First-principles data

Q: What does DFT-HSE06 give for In2Si2O7 (Fd-3m)?
A: The computed smallest direct gap is 4.290 eV.

Task: estimate the PBEsol+SOC result for Al<sub>2</sub>RuCo<sub>2</sub> (C2/m).
Answer: density of states within about 0.4 eV of the Fermi level 0.879 states/eV per atom, largest spin moment on one atom 1.299 μB and largest orbital moment on one atom, in size 0.054 μB

Q: What does DFT-HSE06 give for SnInCuTe<sub>3</sub>Se (P1)?
A: The computed band gap is 1.14 eV.

As measured, GaIr (Pm-3m) has a volume of 13.55 Å³/atom (diffraction).
Task: estimate the MS1 result for GaIr (P6<sub>3</sub>/mmc).
Answer: volume 15.6 Å³/atom

Task: estimate the DFT (LDA) result for GaScN<sub>2</sub> (P-3m1) (remark: doubtful: it includes the strain energy of another functional's geometry).
Answer: formation energy -1.33 eV/atom

Task: estimate the DFT-PBEsol result for MoZr<sub>2</sub> (C2/m) (cell parameters taken from Ti<sub>2</sub>Mo).
Answer: computed band gap 0.00 eV

Task: estimate the MACE-MPA-0 (machine-learned potential) result for GaAlBP3 (P3m1) (+1.5% biaxial strain in the (0001) plane).
Answer: volume 18.2 Å³/atom

Q: What does BLYP give for K3Ta2SbO9 (P-3m1) (remark: doubtful: it includes the strain energy of another functional's geometry)?
A: The formation energy is -2.36 eV/atom.

Q: What does DFT-PBEsol give for Ga3Al2BN6 (P3m1)?
A: The computed band gap is 2.57 eV.

Q: What does DFT-HSE06 give for RbCsBr<sub>2</sub>F<sub>2</sub> (I4mm)?
A: The mean electron effective mass is 1.23 m_e.

Q: What does r2SCAN+rVV10 give for ZnSnO<sub>2</sub> (P6<sub>3</sub>mc)?
A: The computed smallest direct gap is 0.840 eV.

Task: estimate the DFT-PBEsol result for CdZn5S4Se2 (P3m1) (at 0.5 GPa).
Answer: volume 21.0 Å³/atom

Q: What does DFT-PBEsol give for AuLaBa<sub>2</sub> (P4/mmm)?
A: The resistivity times mean free path, ρλ (mean over directions) is 13.95 10⁻¹⁶ Ω m², the resistivity times mean free path, ρλ (in the basal plane) is 12.89 10⁻¹⁶ Ω m², the resistivity times mean free path, ρλ (along c) is 16.68 10⁻¹⁶ Ω m², the Poisson's ratio (Hill average) is 0.271, the longitudinal speed of sound in a polycrystal is 2.352 km/s and the transverse speed of sound in a polycrystal is 1.319 km/s.

Q: What does DFT-PBEsol give for Ag3SO4F (P-43m) (-3% uniaxial strain along [110], other dimensions held) (remark: without LO-TO splitting)?
A: The highest zone-center phonon frequency is 1045 cm-1.

Task: estimate the DFT (LDA) result for Hg<sub>2</sub>SSe (P-4m2) (cell parameters taken from Cd<sub>2</sub>SSe) (remark: without LO-TO splitting).
Answer: highest zone-center phonon frequency 271 cm-1

Task: estimate the MS0 result for CuPt-ordered Ga2PAs (R3m) (+1% biaxial strain in the (0001) plane, other dimensions held).
Answer: energy relative to the unstrained cell 5.687 meV/atom and mean in-plane stress, positive in tension 1.816 GPa

Task: estimate the LAK result for Cd<sub>2</sub>PbSSe<sub>2</sub> (P-3m1) (remark: doubtful: it includes the strain energy of another functional's geometry).
Answer: formation energy -0.68 eV/atom

Q: What does r2SCAN+D3(BJ) give for Zr<sub>3</sub>La (Pmm2)?
A: The density of states within about 0.2 eV of the Fermi level is 1.161 states/eV per atom and the mean Fermi velocity is 2.918 10⁵ m/s.

Task: estimate the PET-OMat-S (machine-learned potential) result for Mg<sub>2</sub>Hg<sub>2</sub>Se<sub>3</sub>Te (P-4m2).
Answer: elastic constant C44 17.08 GPa, Poisson's ratio (Hill average) 0.351, longitudinal speed of sound in a polycrystal 3.239 km/s, transverse speed of sound in a polycrystal 1.552 km/s and elastic Debye temperature 166.8 K

Task: estimate the DFT-r2SCAN result for Sn<sub>2</sub>Si<sub>3</sub>C<sub>4</sub>Ge (R3m) (at a pressure of 4.5 GPa).
Answer: density of states within about 0.2 eV of the Fermi level 0.098 states/eV per atom

Q: What does DFT-r2SCAN give for PtYP (P-6m2)?
A: The density is 9.164 g/cm³, the mean distance to the nearest neighbour is 2.604 Å, the lattice constant a is 4.104 Å, the lattice constant c is 3.913 Å and the mean distance from the Y site to its 12 nearest neighbours is 3.073 Å.

Task: estimate the DFT-r2SCAN result for SnPt<sub>4</sub>Si<sub>3</sub>S<sub>4</sub> (P1).
Answer: static dielectric constant 19.4

Q: What does HISS give for IrNaTe<sub>2</sub> (P-3m1) (remark: doubtful)?
A: The mean electron effective mass is 0.28 m_e.

Task: estimate the DFT-r2SCAN result for CaSrCl<sub>2</sub> (R-3m).
Answer: lowest optical phonon at the zone centre (negative if imaginary) 67.81 cm⁻¹